Calculated properties

## Sc6C2N (C2/m), on the lattice of Y6C2N
PBEsol results
DOS within ~0.2 eV of EF: 1.234 states/eV per atom

## γ-elemental iron, -0.5% uniaxial strain along [110]
MS-B86bl results
average volume per atom: 12.1 Å3/atom
expt.: unstrained Fe (Fm-3m): volume = 11.89 Å³/atom (diffraction)

## Zr4HfTaMo2C8 (C2/m), -1% biaxial strain in the (001) plane
r2SCAN results
cell length a: 11.08 angstrom
unit-cell parameter b: 6.390 angstrom
cell parameter along the c axis: 6.477 angstrom
mass density: 8.926 g cm⁻³
mean nearest-neighbor separation: 2.250 angstrom
shortest center-to-vertex distance in the Zr coordination polyhedron: 2.291 angstrom

## Pt2Ge3Se5 (R-3m)
PET-MAD-S 1.6 (machine-learned potential) results
min. optical phonon freq. at Γ (imag. as negative): -118.3 cm-1

## AgSbS2 (R-3m)
PBE0 results
calculated band gap: 1.22 eV
expt.: AgSbS2 (phase not stated): band gap = 1.73 eV

## SrCaMgPAs (Cmc21), +3.6% biaxial strain in the (100) plane
PBEsol results
electron effective mass: 0.36 m₀

## SnCdSSe (Pmmn)
PET-OMat-S (machine-learned potential) results
average volume per atom: 24.4 Å3/atom

## Ti2Co3Ni2Al3 (P4mm)
PBEsol results
enthalpy of formation: -0.56 eV atom⁻¹

## MnRu2Sb (Fm-3m)
r2SCAN results
net spin moment: 1.02 μB/atom

## RbYbSe2 (P63/mmc)
PBEsol results
remark: 4f levels left out
harmonic average of the effective mass of holes over crystal directions: 0.468 m₀
arithmetic mean of the Voigt and Reuss shear moduli: 25.19 GPa
Hill-averaged Young's modulus: 62.69 GPa
C11: 74.80 GPa
C12: 25.28 GPa

## TaFe4Hg (F-43m)
HISS results
average volume per atom: 14.6 Å3/atom

## Mo4Se2TeS5 (Cm)
r²SCAN+rVV10 results
calculated band gap: 0.00 eV

## GaSCl (Amm2), +0.75% biaxial strain in the (001) plane
HSE06+D3 results
longest center-to-vertex distance in the Cl coordination polyhedron: 2.123 angstrom
εzz (z normal to the (001) plane): -0.141 %

## Sr2HfSnO6 (P4/mmm)
r2SCAN results
calculated Eg (direct): 3.863 eV

## MnGeO2 (Cmc21)
mBJ results
max. atomic spin moment ms: 4.348 μB

## VCrPt6 (P4/mmm)
PBEsol results
net spin moment: 0.49 μB/atom